| compound | symmetry | case | functional | result | experimental value |
|---|---|---|---|---|---|
| Rb$_2$SrSnTe$_4$ (rubidium strontium tin telluride) | I$\bar{4}$2m | - | HSE06 | calculated smallest direct gap 2.017 eV | - |
| In$_2$Ga$_2$Se$_3$Te | Pm | - | HISS | calculated smallest direct gap 1.362 eV; hole mass (harmonic mean over directions) 0.274 m_e | - |
| Sr$_2$V$_2$O$_7$ (strontium vanadium oxide) | - | film, in (110) orientation,, film thickness ~12 Å, plane indexed on the ordered lattice | HISS | calculated smallest direct gap 5.741 eV | - |
| MgZn$_3$O$_4$ (magnesium zinc oxide) | I4/mmm | (100) surface, d$_{slab}$ = 10.6 Å | PBEsol | calculated smallest direct gap 1.520 eV | MgZn3O4 (alloy, P63mc): band gap = 3.83 eV (film, optical absorption) |
| BiSbSeTe2 | R-3m | sheet, 2 layers | HISS+SOC | calculated smallest direct gap 0.404 eV | - |
| BaSiF6 | Fm-3m | (110) surface, 12.1 Å film | HSE06 | calculated smallest direct gap 7.023 eV | - |
| Sr$_2$GaSbP | P2$_1$/m | (010) surface, d$_{slab}$ = 8.8 Å | HSE12 | calculated smallest direct gap 1.409 eV | - |
| As$_2$SSe$_2$ | R$\bar{3}$m | ultrathin sheet, N = 3 layers | HSE06+D3 | calculated smallest direct gap 1.087 eV | - |